CuAlTi2O6 (R3), ε_biax = +2.4% in the (0001) plane by PBEsol (remark: without LO-TO splitting) => highest optical phonon frequency at Γ 676 cm^-1
LiF (F-43m) by LDA (remark: without LO-TO splitting) => highest optical phonon frequency at Γ 482 cm^-1; vs measured: LiF (Fm-3m): highest zone-centre phonon 305.2 cm⁻¹
SrBiO2I (Cmcm), ε_biax = +1% in the (010) plane by PBEsol (remark: without LO-TO splitting) => highest optical phonon frequency at Γ 514 cm^-1
MnNiBi2 (P-3m1) by SevenNet-l3i5 (machine-learned potential) (remark: without LO-TO splitting) => highest optical phonon frequency at Γ 152 cm^-1
Ga3AlN4 (P3m1), +3% biaxial strain in the (0001) plane, other dimensions held by r2SCAN (remark: without LO-TO splitting) => highest optical phonon frequency at Γ 740 cm^-1
AlN (Fm-3m), +0.8% biaxial strain in the (111) plane by r2SCAN (remark: without LO-TO splitting) => highest optical phonon frequency at Γ 457 cm^-1; vs measured: AlN (F-43m): highest zone-centre phonon 646 cm⁻¹ (film, infrared spectroscopic ellipsometry)
Mn2AlP2 (Cmmm) by MACE-MPA-0 (machine-learned potential) (remark: doubtful: it relaxed to a cell whose proportions differ from the given one's by over 8%; without LO-TO splitting) => highest optical phonon frequency at Γ 302 cm^-1
LiLaAg2 (P4/mmm) by PBEsol (remark: without LO-TO splitting) => highest optical phonon frequency at Γ 233 cm^-1
RuCoSi4 (R-3m) by SevenNet-l3i5 (machine-learned potential) (remark: without LO-TO splitting) => highest optical phonon frequency at Γ 421 cm^-1
CsInSeTe (Pmm2) by PET-MAD-S 1.6 (machine-learned potential) (remark: without LO-TO splitting) => highest optical phonon frequency at Γ 203 cm^-1
B2 LaMg (Pm-3m) by r2SCAN (remark: without LO-TO splitting) => highest optical phonon frequency at Γ 201 cm^-1
CuInS2 (R-3m) by PBEsol (remark: without LO-TO splitting) => highest optical phonon frequency at Γ 259 cm^-1; vs measured: CuInS2 (I-42d): highest zone-centre phonon 328 cm⁻¹ (infrared spectroscopy)
B2NP (P3m1) by PBE (remark: without LO-TO splitting) => highest optical phonon frequency at Γ 954 cm^-1
α-Ti (P63/mmc), ε_biax = +1.6% in the (0001) plane by GFN1-xTB (tight binding) (remark: without LO-TO splitting) => highest optical phonon frequency at Γ 305 cm^-1
1T-SnSe2 (P-3m1) by PBE+D3(BJ) (remark: without LO-TO splitting) => highest optical phonon frequency at Γ 240 cm^-1
GaAlSb2 (P-4m2), at 4 GPa by PBEsol+D3(BJ) (remark: without LO-TO splitting) => highest optical phonon frequency at Γ 364 cm^-1
TaWAl (P-6m2) by r2SCAN (remark: without LO-TO splitting) => highest optical phonon frequency at Γ 250 cm^-1
CoCu2Al2 (Imm2) by EAM (force field) (remark: doubtful: it relaxed to a cell whose proportions differ from the given one's by over 8%; without LO-TO splitting) => highest optical phonon frequency at Γ 290 cm^-1
Mg2ZrO4 (Fd-3m) by WC (remark: without LO-TO splitting) => highest optical phonon frequency at Γ 759 cm^-1
wurtzite InP (P63mc) by PBEsol (remark: without LO-TO splitting) => highest optical phonon frequency at Γ 327 cm^-1; vs measured: InP (F-43m): highest zone-centre phonon 304 cm⁻¹ (at room temperature, by Raman scattering, on a single crystal)
MgZrF6 (Fm-3m) by PBE (remark: without LO-TO splitting) => highest optical phonon frequency at Γ 634 cm^-1
Sn2BiNbO6 (Pmm2) by MACE-MPA-0 (machine-learned potential) (remark: without LO-TO splitting) => highest optical phonon frequency at Γ 879 cm^-1
HfNBr, freestanding sheet by PET-OMat-S+D3(BJ) (machine-learned potential) (remark: without LO-TO splitting) => highest optical phonon frequency at Γ 678 cm^-1
HfW (Cmmm) by r2SCAN (remark: without LO-TO splitting) => highest optical phonon frequency at Γ 155 cm^-1
In3ClBr2 (P-6m2) by PBEsol (remark: without LO-TO splitting) => highest optical phonon frequency at Γ 146 cm^-1
Cd2AsI (R3m) by LDA (remark: without LO-TO splitting) => highest optical phonon frequency at Γ 223 cm^-1
MgAlGaO4 (Imma) by PBEsol (remark: without LO-TO splitting) => highest optical phonon frequency at Γ 709 cm^-1
WSeTe, freestanding sheet by SevenNet-l3i5 (machine-learned potential) (remark: doubtful: it relaxed to a cell whose proportions differ from the given one's by over 8%; without LO-TO splitting) => highest optical phonon frequency at Γ 279 cm^-1
WS2 (P63/mmc) by r2SCAN+D3(BJ)-ATM (remark: without LO-TO splitting) => highest optical phonon frequency at Γ 443 cm^-1; vs measured: highest zone-centre phonon 438.3 cm⁻¹ (powder, 300 K, infrared reflectance)
AlC2N (Pmm2) by PET-OMat-S (machine-learned potential) (remark: without LO-TO splitting) => highest optical phonon frequency at Γ 1012 cm^-1
TlSe-type TlInS2 (I4/mcm) by r2SCAN (remark: without LO-TO splitting) => highest optical phonon frequency at Γ 337 cm^-1
Mg2OsH6 (Fm-3m), (111)-plane biaxial strain: +2%, cell clamped out of plane by PBEsol (remark: without LO-TO splitting) => highest optical phonon frequency at Γ 2073 cm^-1